Within r2SCAN+rVV10, BaTe2 (I4/mcm, #140) is found to have a mean atomic volume of 38.6 Å³/atom.
Within DFT-r2SCAN, Cu2CdGeTe2S2 (C2, #5) is found to have a mean atomic volume of 23.9 Å³/atom.
Within r2SCAN+rVV10, Tl2Pb(SeO4)2 (R-3m, #166) is found to have a mean atomic volume of 16.0 Å³/atom.
Mg3MnO2(BO3)2 (C2/m, #12) was studied in r2SCAN+U, where its mean atomic volume equals 9.3 Å³/atom.
TlV3O6(SeO3)2 (P63) was studied in r2SCAN+rVV10, where its mean atomic volume equals 13.5 Å³/atom. Measurements on TlV3O6(SeO3)2 (P63) find a volume of 13.96 Å³/atom (296 K, diffraction).
Ag2Mo3Te3O16 (C2, #5) was studied in DFT-r2SCAN, where its mean atomic volume equals 14.3 Å³/atom. Experimentally, Ag2Mo3Te3O16 (C2) has a volume of 14.22 Å³/atom (293 K, diffraction).
Within DFT-r2SCAN, Y2GeNbN5 (Cmc2_1, #36) is found to have a mean atomic volume of 12.1 Å³/atom.
Ag2P2O7 (C2/m, #12) was studied in DFT-r2SCAN, where its mean atomic volume equals 12.7 Å³/atom.
Ag4TiSe4 (I-42m, #121) was studied in r2SCAN+rVV10, where its mean atomic volume equals 24.3 Å³/atom.
ZnS (P3m1, #156) was studied in DFT-r2SCAN, where its mean atomic volume equals 19.6 Å³/atom. In the lab, ZnS (10-layer polytype, P63mc) shows a volume of 19.76 Å³/atom (diffraction).
Within DFT-r2SCAN, Mg2ZnO3 (Cc, #9) is found to have a mean atomic volume of 11.8 Å³/atom.
Within r2SCAN+rVV10, Sr3SnSe4 (Pmm2) is found to have a mean atomic volume of 29.9 Å³/atom.
BaVO3 (Pm-3m) was studied in r2SCAN+U, where its mean atomic volume equals 12.2 Å³/atom.
Within DFT-r2SCAN, PbSO3 (P21/m) is found to have a mean atomic volume of 14.7 Å³/atom. Experiment gives it a volume of 14.77 Å³/atom (diffraction).
Within DFT-r2SCAN, Eu2ZnP2 (Cmc21) is found to have a mean atomic volume of 23.5 Å³/atom. Experiment gives Eu2ZnP2 (Cmc21) a volume of 24.29 Å³/atom (200 K, diffraction).
RbFeS2 (Immm, #71) was studied in r2SCAN+rVV10, where its mean atomic volume equals 25.9 Å³/atom.